First-principles data

r2SCAN meta-GGA run on Bi₂Y₅O₆F₉ (space group Pc) finished: density = 6.24 g/cm3, energy relative to the most stable decomposition products = 23 meV per atom, cohesive energy of the solid = 5.89 eV per atom
r2SCAN's bands fitted to HSE06's (with spin-orbit coupling) run on ScSe₂ (space group C2/m) finished: Eg used (HSE06+SOC) = 0.89 eV
Boltzmann equation in r2SCAN+rVV10 run on CsBaP (space group Pbcn) finished: proportion of κL due to wave-like phonon tunnelling at 300 K (Boltzmann equation, r2SCAN) = 23.42 %, anisotropy factor κ_lat(max)/κ_lat(min) at T = 300 K from the BTE with the r2SCAN meta-GGA = 1.21, lattice thermal conductivity along the least conductive direction at 300 K (BTE, r2SCAN) = 0.58 W m⁻¹ K⁻¹, mean fractional phonon linewidth at T = 300 K from r²SCAN Boltzmann transport calculations = 2.70 %, average κ_lat (r2SCAN+vdW, 300 K) = 0.66 W m⁻¹ K⁻¹
r2SCAN+rVV10 run on PtMgS₃ (space group R3̄) finished: density = 5.65 g/cm3, energy relative to the most stable decomposition products = 132 meV per atom, cohesive energy of the solid = 4.25 eV per atom
r2SCAN meta-GGA run on Y₃CaSe₄ (space group Pm3̄m) finished: K0 = 76 GPa
HSE06 hybrid DFT run on MgS₂O₆Cl₂ (space group P3̄) finished: computed smallest valence-to-conduction band separation at the same k-point = 6.48 eV
r2SCAN meta-GGA run on full-Heusler VFe₂Ge finished: rigidity modulus = 104 GPa, Young's modulus of elasticity = 262 GPa
HSE06 hybrid DFT run on IrO₃ (space group P6₃22) finished: computed energy band gap = 0.0 eV
r2SCAN meta-GGA run on hcp Al (space group P6₃/mmc) finished: average volume per atom = 16 Å^3/atom; vs expt.: Al (Fm-3m): volume = 16.41 Å³/atom (diffraction)
r2SCAN meta-GGA run on Al₂Au₂SrBa₂O₅ (space group I2₁2₁2₁) finished: net magnetization = 0.0 μB/atom
r2SCAN meta-GGA run on La6Ni6P17 (space group I-43m) finished: average volume per atom = 18 Å^3/atom
r2SCAN meta-GGA run on SrTe₂ (space group Pa3̄) finished: density = 4.60 g/cm3, energy relative to the most stable decomposition products = 99 meV per atom, cohesive energy of the solid = 3.37 eV per atom
HSE06 hybrid DFT run on ScAgTe₂ (space group P4̄2₁m) finished: average volume per atom = 27 Å^3/atom
r2SCAN+rVV10 run on SnAlLiS₄ (space group I4̄) finished: density = 2.92 g/cm3, energy relative to the most stable decomposition products = 47 meV per atom, cohesive energy of the solid = 4.04 eV per atom
r2SCAN meta-GGA run on Co₃Ge (space group Fm3̄m) finished: K0 = 199 GPa
r2SCAN meta-GGA run on (011̄3) Sc₃SiTe₂ surface (space group P3̄m1) finished: surface energy σ = 0.7 J m⁻²
r2SCAN meta-GGA run on (0001) Nb₃GaS₆ surface (space group P6₃22) finished: surface energy σ = 0.1 J m⁻²
r2SCAN+rVV10 run on ThYAs₂ (space group I4₁/amd) finished: net magnetization = 0.0 μB/atom
r2SCANh run on KHI₂ (space group R3̄m) finished: net magnetization = 0.0 μB/atom
r2SCAN+U run on V₃Ni₂Ag₅O₁₂ (space group C2) finished: net magnetization = 0.0 μB/atom
r2SCAN meta-GGA run on WTaNaKO₆ (space group P4bm) finished: ρph(300 K) along the best-conducting direction (r2SCAN) = 18.45 micro-ohm cm
r2SCAN+rVV10 run on KSbSe2 (space group Cc) finished: density = 3.97 g/cm3, energy relative to the most stable decomposition products = 33 meV per atom, cohesive energy of the solid = 3.06 eV per atom
r2SCAN meta-GGA run on YMnCo4 (space group F-43m), (331) surface finished: surface energy σ = 2.0 J m⁻²
r2SCAN+D4 run on CdSb₂Se₂S₂ (space group R3̄m) finished: net magnetization = 0.0 μB/atom